Simulation summary

compound  space group  system  functional  result  experiment
Al4Te2SeS  P3m1  (0001) plane strained biaxially by +3%, remaining dimensions unchanged  GW (G₀W₀@PBEsol)  calculated Eg (direct) 1.663 eV  -
CrTi6C4Al  P-6m2  +0.5% biaxial strain in the (0001) plane  DFT (PBE)  cell parameter a 3.074 Å; unit cell dimension c 18.48 Å; mass per unit volume 4.548 g/cm3; average nearest-neighbor distance 2.231 Å; shortest Cr nearest-neighbour distance 2.805 Å; longest Cr–X distance (X = first-shell neighbor) 3.074 Å  -
Ce2SnS5  Pbam  +0.5% biaxial strain in the (100) plane  DFT-LDA  maximum spin magnetic moment on a single atom 0.618 μ_B; E_strained − E_unstrained 0.402 meV per atom; average of the two in-plane principal stresses (tension taken as positive) 0.805 GPa  unstrained Ce2SnS5 (Pbam): ordered moment 1.15 μB (for Ce, in the basal plane, 1.8 K, SQUID magnetometry)
Ru3Mo2NiCu2  C222  on the lattice of Ru3Co2NiCu2  DFT (PBEsol)  near-Fermi-level density of states (DOS, window half-width ≈ 0.2 eV) 0.877 states/eV per atom  -
wurtzite ZnSe  P63mc  -  Stillinger-Weber (force field)  volume 23 A^3/atom  volume 22.39 Å³/atom (diffraction)
Al6Ga2P7N  Cm  +3% shear deformation between [001] and [010]  HSE06@PBE  calculated Eg (direct) 1.321 eV  -
In4NPAs2  R3m  -  DFT (PBEsol)  near-Fermi-level density of states (DOS, window half-width ≈ 0.2 eV) 0.098 states/eV per atom  -
In2SbAs  P-4m2  at 2 GPa  DFT (PBE)  cell parameter a 4.476 Å; unit cell dimension c 6.315 Å; mass per unit volume 5.596 g/cm3; average nearest-neighbor distance 2.709 Å; shortest Sb nearest-neighbour distance 2.801 Å; longest Sb–X distance (X = first-shell neighbor) 2.801 Å  -
CrPtS4  P2/m  -  rVV10  cell parameter a 5.103 Å; length of lattice vector b 3.549 Å; unit cell dimension c 6.086 Å; mass per unit volume 5.654 g/cm3; average nearest-neighbor distance 2.400 Å; conventional unit cell angle β 90.31 °  -
CuCoPtNi  Pmmm  -1.5% biaxial strain in the (100) plane  DFT (PBE)  DOS at EF 1.265 states/eV per atom; average Fermi velocity 2.753 10⁵ m/s; spin polarization near the Fermi level -59.79 %; maximum spin magnetic moment on a single atom 1.685 μ_B  -
AuIn  Cmmm  -  DFT (PBE)  volume 22 A^3/atom  -
CaZnBiF  P4/nmm  -  DFT (PBEsol)  heat of formation -1.6 eV atom⁻¹  -